Calculated properties

With r²SCAN, we obtain for hcp Zr (ε_biax = +3% in the (10-10) plane) an atomic volume of 24.4 Å3/atom. In experiments on unstrained Zr (P63/mmc), the volume is 23.28 Å³/atom (diffraction). With EAM (force field), we obtain for FeMoNi (No. 156) an atomic volume of 13.5 Å3/atom. Calculations on Ge2SbV (No. 160) (ε_biax = +1.6% in the (0001) plane) with PET-OMAD-S (machine-learned potential) yield an atomic volume of 19.3 Å3/atom. Calculations on O6SnSr2Ti (No. 225) with PET-OMAD-S+D3(BJ) (machine-learned potential) yield an atomic volume of 12.3 Å3/atom. With LDA, we obtain for h-BN an atomic volume of 8.8 Å3/atom. As measured, BN (P63/mmc) has a volume of 9.04 Å³/atom (diffraction). Calculations on GeO2 (No. 20) (ε_biax = -2% in the (001) plane) with PBEsol yield an atomic volume of 15.8 Å3/atom. As measured, unstrained GeO2 (P42/mnm) has a volume of 9.22 Å³/atom (diffraction). Calculations on Al2COTi4 (No. 164) with MACE-MPA-0 (machine-learned potential) yield an atomic volume of 13.4 Å3/atom. With rigid-ion Morse (force field), we obtain for GeO4Zr (No. 13) an atomic volume of 12.2 Å3/atom. Measurements on GeO4Zr (I41/a) find a volume of 10.41 Å³/atom (diffraction). With PBEsol, we obtain for Cu2NiZn (No. 123) an atomic volume of 11.4 Å3/atom. When it is measured, the volume is 12.01 Å³/atom (diffraction). With LDA, we obtain for cubic ReO3 (Pm-3m) an atomic volume of 12.7 Å3/atom. In experiments on ReO3 (Pm-3m), the volume is 13.02 Å³/atom (diffraction). With PET-MAD-S 1.6 (machine-learned potential), we obtain for O6Sr2WZn (No. 14) an atomic volume of 12.5 Å3/atom. Measurements on it find a volume of 12.52 Å³/atom (diffraction). Calculations on HgCl (I4/mmm) with LDA yield an atomic volume of 25.0 Å3/atom. In experiments on it, the volume is 27.35 Å³/atom (diffraction). Calculations on Al3As3Mn6Ta (No. 187) with PBEsol yield an atomic volume of 13.5 Å3/atom. With PBEsol, we obtain for C5Si3Sn2 (No. 160) an atomic volume of 12.5 Å3/atom. With PBEsol+U, we obtain for MgZnSeTe (Pmm2) (+0.5% biaxial strain in the (001) plane) an atomic volume of 27.2 Å3/atom. Calculations on Ca2Cl2CuO2 (No. 139) (ε_biax = +1% in the (001) plane) with PET-OMAD-S (machine-learned potential) yield an atomic volume of 15.7 Å3/atom. In the lab, unstrained Ca2Cl2CuO2 (I4/mmm) shows a volume of 15.99 Å³/atom (diffraction).